Computed values

## MnIr3Al2 intermetallic in P4/mmm
LDA results
remark: not the ground state
net magnetic moment: 0.70 μB/atom

## Mg2Cd4Se2S3Te in Cm, +1.8% shear strain between [100] and [010]
GLLB-SC results
computed band gap: 1.92 eV

## lanthanum platinum oxide (LaPtO4) in P-1
optB88-vdW results
remark: doubtful: it includes the strain energy of another functional's geometry
formation energy: -1.81 eV/atom

## C12H16CdN2O8 in C2/m
DSH results
computed smallest direct gap: 6.829 eV

## CuAl2PSe2 in I-4m2
LDA results
volume: 20.6 Å³/atom

## C6H12Se2 in P-1
r²SCAN+D3(BJ) results
remark: doubtful
hole mass (harmonic mean over directions): 4.101 m_e

## C20H14N2O8 in P-1, external pressure of 8 GPa
r²SCAN+D3(BJ) results
lattice constant a: 3.242 Å
lattice constant b: 9.529 Å
lattice constant c: 11.39 Å
density: 2.053 g/cm³
mean distance to the nearest neighbour: 1.137 Å
longest distance from O to its first shell of neighbours: 1.246 Å
experimental value: C20H14N2O8 (P-1): a = 10.261, b = 12.294, c = 3.775 Å (single crystal, 296 K, single-crystal diffraction, on the paper's own axes)

## C16H6F4N2O2 in P21/c, external pressure of 4 GPa
HISS results
computed smallest direct gap: 1.893 eV

## Ag2ZnGeS2Se2 in Fmm2
r²SCAN0 results
computed smallest direct gap: 2.041 eV

## C40H60N2O6 in P-1, at 2 GPa
rVV10 results
lowest optical phonon at the zone centre (negative if imaginary): 55.03 cm⁻¹

## Pt8Pb in I4/mmm
SevenNet-l3i5 (machine-learned potential) results
formation energy: -0.01 eV/atom

## Sb2O2Se in Immm, external pressure of 2 GPa
r2SCAN results
longest distance from Se to its first shell of neighbours: 2.848 Å
change in volume: -2.260 %

## V6NiPd intermetallic in Pm-3
SevenNet-l3i5 (machine-learned potential) results
bulk modulus: 194 GPa

## CoCu in Pmma, at 20 GPa
PBEsol+SOC results
density of states within about 0.2 eV of the Fermi level: 0.940 states/eV per atom
largest spin moment on one atom: 1.503 μB
largest orbital moment on one atom, in size: 0.082 μB

## C2H8ClN in C2/m
ωB97X results
computed band gap: 11.49 eV

## Sc5HfLi4 intermetallic in P4/mmm, at the lattice parameters of Sc5HfCu4
PET-OMat-S (machine-learned potential) results
bulk modulus: 66 GPa